Computed values

YN [P6₃/mmc] / TASK / theoretical energy gap 1.74 eV; vs experimental value: YN (Fm-3m): band gap 1.5 eV
Ta4NbW [C2/m], -1.6% biaxial strain in the (010) plane / r²SCAN / maximum distance from Nb to its first-shell neighbors 2.822 Å / strain along the (010) plane normal 1.676 %
InAsS [P2₁/m], +2.4% strain along [100], no Poisson relaxation / PBEsol (remark: doubtful: differences from other cells or methods may come from unequal k-meshes, smearings or other settings; without LO-TO splitting) / highest optical phonon frequency at Γ 283 cm^-1
thortveitite-type Y₂Si₂O₇ / r²SCAN / E_f -3.51 eV per atom
In₄Al₂NP₅ [Pm] / MACE-MPA-0 (machine-learned potential) / E_f -0.25 eV per atom
Al₃B₂P₃As₂ [R3m] / HSE06 / theoretical minimum direct energy gap 1.340 eV
SrTiPt [P4/nmm] / WC / electronic DOS in a window of about ±0.2 eV centered on the Fermi energy 1.008 states/eV per atom
HgZn₄Se₂Te₃ [R3m] / GW (G₀W₀@r2SCAN) / theoretical energy gap 0.67 eV
half-Heusler ZrNiGe [F4̄3m], (001)-plane biaxial strain: +3%, cell clamped out of plane / evGW0@r2SCAN / theoretical minimum direct energy gap 1.831 eV
InAl₂BAs₄ [R3m] / vdW-DF3-opt2 (remark: doubtful: it includes the strain energy of another functional's geometry) / E_f -0.09 eV per atom
Ti₂AlCu [P4/mmm], at the lattice parameters of Ti₂AlAg / PBEsol / net spin moment 0.00 μB/atom
Ca₆SeS₄ [C2/m] / MACE-MPA-0+D3(BJ) (machine-learned potential) / bulk modulus B0 49 GPa
NaGeO₆I [P312], -1% isotropic strain within the (0001) plane / HSE06 / unit-cell edge length a 4.946 Å / lattice parameter c 5.297 Å / ρ 4.714 g/cm^3 / average distance from each atom to its closest neighbor 1.936 Å / shortest center-to-vertex distance in the I coordination polyhedron 1.870 Å / maximum distance from I to its first-shell neighbors 1.870 Å
Mn₂FeAl₃ [P4/mmm], +4.5% shear, axes [001] and [110] / SevenNet-0 (machine-learned potential) / strain energy 8.152 meV/atom / shear stress 4.709 GPa
Mg3CdSe4 [R-3m], on the lattice of Mg3ZnSe4 / HSEsol / theoretical minimum direct energy gap 2.376 eV
rock-salt TiN [Fm3̄m], -1.2% isotropic strain within the (111) plane / r²SCAN / volume 9.3 Å³/atom; vs experimental value: unstrained TiN (Fm-3m): volume 9.51 Å³/atom (diffraction)